{"formula": "HfTaAl", "sg": "P63/mmc", "case": "lattice fixed to that of TiTaAl", "xc": "DFT-r2SCAN", "elastic modulus C33 [GPa]": 435.4, "elastic modulus C44 [GPa]": 86.35, "Poisson's ratio (Voigt–Reuss–Hill average)": 0.286, "longitudinal sound velocity vl (polycrystalline) [km s⁻¹]": 5.251, "aggregate shear-wave velocity VS [km s⁻¹]": 2.873, "θD from elastic constants [K]": 374.0}
{"formula": "NaCl-type gallium arsenide", "case": "lattice fixed to that of GaP", "xc": "DFT-HSE06", "DOS within ~0.2 eV of EF [states/eV per atom]": 0.430, "avg. Fermi velocity vF [10⁵ m/s]": 10.53}
{"formula": "BaCa5O6", "sg": "C2/m", "xc": "MACE-MPA-0 (machine-learned potential)", "remark": "without LO-TO splitting", "highest-frequency Γ mode without LO–TO splitting [1/cm]": 455}
{"formula": "Y2PtAuGa4Al8", "sg": "I4/mmm", "xc": "SevenNet-l3i5 (machine-learned potential)", "remark": "without LO-TO splitting", "highest-frequency Γ mode without LO–TO splitting [1/cm]": 334}
{"formula": "Bi2TaSbO8", "sg": "P2/c", "xc": "SevenNet-l3i5+D3(BJ) (machine-learned potential)", "bulk modulus K [GPa]": 114}
{"formula": "Ga4AlBAs6", "sg": "P3m1", "case": "-2% isotropic strain within the (11-20) plane", "xc": "vdW-DF2", "atomic volume [Å³/atom]": 23.3}
{"formula": "Ga7AlTe3Se5", "sg": "P3m1", "case": "under 2 GPa", "xc": "r2SCAN+D3(BJ)", "atomic volume [Å³/atom]": 25.2}
{"formula": "PbTiAs2O8", "sg": "C2/m", "xc": "DD-PBE0", "computed band gap [eV]": 4.40}
{"formula": "Zr8Ir5RhMn2", "sg": "Cm", "xc": "DFT-r2SCAN", "remark": "doubtful", "E_f [eV per atom]": -0.72}
{"formula": "MnS (manganese sulfide)", "sg": "P42/mnm", "xc": "r2SCANh", "magnetization M [μ_B/atom]": 0.00}
{"formula": "La2Fe2CoPtB4", "sg": "C222", "case": "+1.5% uniaxial strain along [001], other dimensions held", "xc": "DFT-r2SCAN", "DOS within ~0.2 eV of EF [states/eV per atom]": 0.445, "elastic strain energy [meV/atom]": 3.117, "σ_uniaxial (tensile > 0) [GPa]": 4.729}
{"formula": "TlNiRhCl6", "sg": "P-31m", "xc": "M05-2X", "maximum atom-resolved spin moment [Bohr magnetons]": 1.733}
{"formula": "C10H5F5Fe", "sg": "P21/m", "xc": "HSE06+D3", "remark": "doubtful: two programs disagree under rVV10", "length of lattice vector c [Å]": 6.978, "lab value": "a = 6.632, b = 10.479, c = 7.011 Å (single crystal, 100 K, single-crystal X-ray diffraction, on the paper's own axes)"}
{"formula": "In3AlAs2Sb2", "sg": "P-4m2", "case": "ε_[100] = +3.6%, uniaxial", "xc": "DFT-r2SCAN", "length of lattice vector c [Å]": 12.15, "calculated density [g cm⁻³]": 5.208, "nearest-neighbor distance averaged over all atoms [Å]": 2.673, "shortest In–neighbor distance in the first coordination shell [Å]": 2.675, "d_max from In to its first coordination shell [Å]": 2.817, "mean transverse strain ε_trans [%]": -1.019}
{"formula": "C7H7Cl2CuN7", "sg": "P-1", "xc": "DD-r2SCANH", "maximum atom-resolved spin moment [Bohr magnetons]": 0.756}
{"formula": "CdHg3Sn2Si2P8", "sg": "C2", "xc": "optB86b-vdW", "remark": "doubtful: it includes the strain energy of another functional's geometry", "E_f [eV per atom]": 0.01}
{"formula": "BaAsTe2F", "sg": "C2/m", "xc": "optB88-vdW", "atomic volume [Å³/atom]": 30.5}
{"formula": "Sc2WMo", "sg": "P4mm", "xc": "MACE-MPA-0 (machine-learned potential)", "E_f [eV per atom]": 0.04}
{"formula": "CuCdGaS3", "sg": "Cm", "case": "ordered P1 structure with 57% unlike-atom pairs", "xc": "TASK", "computed band gap [eV]": 1.26}
{"formula": "SrGeF", "sg": "R-3m", "xc": "DFT-r2SCAN", "computed band gap [eV]": 0.70}
{"formula": "Ba2HgMoO6", "sg": "Fm-3m", "xc": "sX-LDA", "computed band gap [eV]": 3.41}
{"formula": "Mn8CoNi3Al4", "sg": "P-43m", "xc": "DFT-r2SCAN", "remark": "doubtful: the cells may be in different spin or electronic states, so their differences needn't come from the stated change", "DOS within ~0.4 eV of EF [states/eV per atom]": 0.834, "spin polarization near the Fermi level [%]": -52.04, "maximum atom-resolved spin moment [Bohr magnetons]": 3.463}
{"formula": "C34H24Se2", "sg": "C2/c", "xc": "r2SCAN+D3(BJ)", "calculated density [g cm⁻³]": 1.664, "nearest-neighbor distance averaged over all atoms [Å]": 1.160, "lattice parameter a [Å]": 28.20, "b-axis lattice constant [Å]": 5.417, "length of lattice vector c [Å]": 17.42, "conventional unit cell angle β [degrees]": 117.6}
{"formula": "SrMg2Au2Al2", "sg": "R-3m", "xc": "rMS-RPBEl", "DOS within ~0.2 eV of EF [states/eV per atom]": 0.517}